Task: estimate the PET-OMat-S (machine-learned potential) result for hexagonal Mn$_2$Ge in #194 (-3% [0001] uniaxial strain).
Answer: strain energy 8.225 meV atom⁻¹ and longitudinal stress in uniaxial tension (+) or compression (−) -7.284 GPa

Task: estimate the CHGNet 0.3.0 (machine-learned potential) result for spinel CdGa2O4 in Fd-3m (at 4 GPa).
Answer: mean atomic volume 11.6 A^3/atom

Q: What does vdW-DF3-opt1 give for hexagonal CrN$_2$ in #187?
A: The Hill shear modulus is 250.3 GPa, the Young's modulus (Voigt–Reuss–Hill average) is 604.5 GPa, the C$_{11}$ is 550.3 GPa, the C$_{12}$ is 166.4 GPa and the C$_{13}$ is 157.4 GPa.

Task: estimate the M05-2X result for Li2EuGeS4 in I-42m.
Answer: magnetic moment per atom 0.88 μB/atom

Task: estimate the rev-vdW-DF2 result for trigonal Zr$_3$SSe$_3$Te$_2$ in #156.
Answer: heat of formation -1.26 eV/atom

Q: What does HSE06 give for Al4N3P in Cm?
A: The calculated energy gap is 1.24 eV.

Task: estimate the PET-OMat-S (machine-learned potential) result for trigonal HgMg$_5$Se$_4$Te$_2$ in #156.
Answer: lowest optical phonon frequency at Γ (imaginary shown as negative) 18.29 cm^-1

As measured, unstrained AgGaO2 (3-layer polytype, R-3m) has a = 2.991, c = 18.555 Å (powder XRD).
Q: What does HSE06 give for alpha-AgGaO$_2$ (+1.6% [0001] uniaxial strain)?
A: The unit cell dimension a is 2.993 angstrom, the length of lattice vector c is 18.87 angstrom, the density is 7.135 g/cm^3, the nearest-neighbor distance averaged over all atoms is 2.036 angstrom, the minimum distance from Ag to its nearest neighbors is 2.126 angstrom and the maximum first-shell bond length around silver is 2.126 angstrom.